optB88-vdW predicts that Ca₆SeSTe₄ [C2/m] (remark: doubtful: it includes the strain energy of another functional's geometry) has a formation energy from the elements of -1.90 eV per atom.
r²SCAN predicts that In₄NP₂As [Cm] has an a-axis length of 13.46 Å, a lattice constant b of 4.046 Å, a lattice parameter c of 7.016 Å, a mass per unit volume of 5.394 g cm⁻³, a mean nearest-neighbour distance of 2.376 Å and an angle β between the conventional lattice vectors a and c of 100.5 deg.
HSE06 gives KInS2 [R-3m] a V/N of 24.0 A^3/atom. Experiment gives KInS2 (C2/c) a volume of 27.91 Å³/atom (diffraction).
r²SCAN+rVV10 gives Bi₂Pb₃Te₆ [R-3m] a lowest zone-centre optic mode frequency (negative when imaginary) of 20.27 cm⁻¹.
r²SCAN+D3(BJ)-ATM predicts that Li5PS [P4/mmm] (+1.6% uniaxial strain along [001]) has an εs of 13.7.
HSE06 gives MoWTaNb [Pmmm] a calculated E_gap of 0.00 eV.
LDA predicts that SnAg [P2₁/m] has a calculated E_gap of 0.00 eV.
SevenNet-l3i5 (machine-learned potential) gives Ga₄CuNi₂ [I4/mmm] an elastic constant C44 of 37.77 GPa, a Poisson's ratio from the Hill-averaged bulk and shear moduli of 0.405, a longitudinal wave velocity of the polycrystalline aggregate of 4.393 km/s, a polycrystalline shear wave velocity of 1.753 km/s and a θD^el of 245.1 K.
r²SCAN predicts that Re₃Nb₂ [C2/m] has a calculated E_gap of 0.00 eV.
HSE06+D3(BJ) gives AsF₄ [P1] (at 3 GPa) a V/N of 12.5 A^3/atom.
PET-MAD-S 1.6 (machine-learned potential) gives InB₃N₂Sb₂ [P-4m2] a V/N of 14.2 A^3/atom.
r²SCAN predicts that Sn₂TaTi₃ [P-3m1] has a density of states N(E) averaged over approximately EF ± 0.2 eV of 0.693 states/eV per atom, a Drude plasma energy ħω_p averaged over directions of 2.595 eV, a ħω_p,ab of 2.285 eV, a Drude plasma energy ħω_p along the c axis of 3.125 eV, a ρ × λ (directional average) of 20.14 10⁻¹⁶ Ω m² and a resistivity–mean free path product in the basal plane of 25.85 10⁻¹⁶ Ω m².